* marcasite-type RuSb2 (space group Pnnm): r2SCAN meta-GGA volume 21.5 Å³/atom [experiment: volume 21.05 Å³/atom (diffraction)]
* V3GaO8 (space group Cm): DFT-LDA largest spin moment on one atom 0.989 μB
* CaMgBiCl (space group R-3m): PBEsol+D3(BJ) formation energy -1.37 eV/atom
* VIrO4 (space group Cmmm), on the lattice of RuIrO4: DFT (PBEsol) density of states within about 0.2 eV of the Fermi level 0.620 states/eV per atom, spin polarisation near the Fermi level 49.34 %, largest spin moment on one atom 0.700 μB